Computed values

orthorhombic Sr2CuIn3 (Fmmm)
functional: r2SCAN
average volume per atom: 28.4 Å3/atom

tetragonal SrGeN2 (I-42d)
functional: r2SCAN
average volume per atom: 14.3 Å3/atom

tetragonal MgCo2Ga (P4/mmm)
functional: r2SCAN
average volume per atom: 13.1 Å3/atom

rhombohedral Ni2ScAsO6 (R3)
functional: r²SCAN+U
average volume per atom: 10.1 Å3/atom

triclinic C15H18N2O (P-1)
functional: r²SCAN+rVV10
average volume per atom: 8.6 Å3/atom

orthorhombic CsAg2TaS4 (Ama2)
functional: r²SCAN+rVV10
average volume per atom: 28.1 Å3/atom

YCu6Ga4 (P-6m2)
functional: r2SCAN
average volume per atom: 14.6 Å3/atom

orthorhombic NaCeGa4S8 (Fddd)
functional: r2SCAN
average volume per atom: 22.6 Å3/atom

orthorhombic Li3RuCl8 (C222)
functional: r2SCAN
average volume per atom: 22.6 Å3/atom

trigonal TlNiMo2O8 (P-3m1)
functional: r²SCAN+U
average volume per atom: 15.4 Å3/atom

orthorhombic RaPrCuS3 (Cmcm)
functional: r²SCAN+rVV10
average volume per atom: 25.2 Å3/atom

orthorhombic Mn2CuGe2 (Pmma)
functional: r2SCAN
average volume per atom: 14.5 Å3/atom

monoclinic C10H8O6Zn (C2/c)
functional: r²SCAN+rVV10
average volume per atom: 10.0 Å3/atom

tetragonal LiCeF4 (I41/a)
functional: r²SCAN+U
average volume per atom: 13.4 Å3/atom

Ba2MnTeSe2 (Pnma)
functional: r²SCAN+rVV10
average volume per atom: 32.0 Å3/atom

triclinic Tl2HgUBr6 (P1)
functional: r²SCAN+U
average volume per atom: 41.7 Å3/atom

orthorhombic Cs2ZnZrS4 (Fddd)
functional: r²SCAN+rVV10
average volume per atom: 32.1 Å3/atom

monoclinic Cs2GeTeS2 (C2/m)
functional: r²SCAN+rVV10
average volume per atom: 36.7 Å3/atom

monoclinic C7H5N4Tl (C2/c)
functional: r²SCAN+rVV10
average volume per atom: 11.2 Å3/atom

hexagonal Cu3Zn (P63/mmc)
functional: r2SCAN
average volume per atom: 11.9 Å3/atom

Sr4Pd2Bi5 (P2/m)
functional: r²SCAN+rVV10
average volume per atom: 31.3 Å3/atom

Ti2TaW6 (C2/m)
functional: r2SCAN
average volume per atom: 16.1 Å3/atom

orthorhombic LaY3Ga2 (Pmc21)
functional: r2SCAN
average volume per atom: 28.0 Å3/atom

EuBi2O4Br (P4/mmm)
functional: r2SCAN
average volume per atom: 17.8 Å3/atom
experimental value: volume 17.46 Å³/atom (diffraction)